With PW91, we obtain for cubic ZrOS (+2.25% biaxial strain in the (001) plane) a mean electron effective mass of 0.98 m_e.
With DFT-PBE, we obtain for tetragonal Sr2ScSbO6 (No. 87) a mean electron effective mass of 0.60 m_e.
Calculations on rhombohedral Tl3SbS3 (No. 160) (+6.75% shear strain between [0001] and [1-100]) with DFT-PBEsol (remark: doubtful: the k-points may have missed a band edge, or a crossing of bands) yield a mean electron effective mass of 0.26 m_e. In experiments on unstrained Tl3SbS3 (R3m), the electron mass is 0.12 m_e (10 K, from exciton line shapes in wavelength-modulated reflection).
Calculations on monoclinic ordered Mg0.5Cd0.5PbO2 (No. 6) with DFT-PBE yield a mean electron effective mass of 0.60 m_e.
With DFT (LDA), we obtain for SnGe3Se4 (Pm) (-1.5% biaxial strain in the (001) plane) (remark: doubtful: the gap is so narrow that the bands may be inverted) a mean electron effective mass of 0.20 m_e.
With DFT-PBE, we obtain for trigonal ScCu2GaO4 (No. 164) (-3% biaxial strain in the (0001) plane) a mean electron effective mass of 0.47 m_e.
With DFT-PBEsol, we obtain for trigonal La3YO6 (No. 156) (+1% biaxial strain in the (0001) plane) a mean electron effective mass of 1.19 m_e.
With DFT (LDA), we obtain for rhombohedral InSbSe3 (No. 160) (+1.5% biaxial strain in the (0001) plane) a mean electron effective mass of 0.33 m_e.
Calculations on rhombohedral ordered LiTa0.5Nb0.5O3 (No. 148) with DFT (LDA) yield a mean electron effective mass of 0.60 m_e.
Calculations on cubic BAs (No. 216) with DFT-PBEsol yield a mean electron effective mass of 0.29 m_e.
With DFT-PBE, we obtain for tetragonal GeZrO4 (No. 115) a mean electron effective mass of 0.26 m_e.
With DFT (LDA), we obtain for β-SiBr4 (at 1.5 GPa) a mean electron effective mass of 0.50 m_e.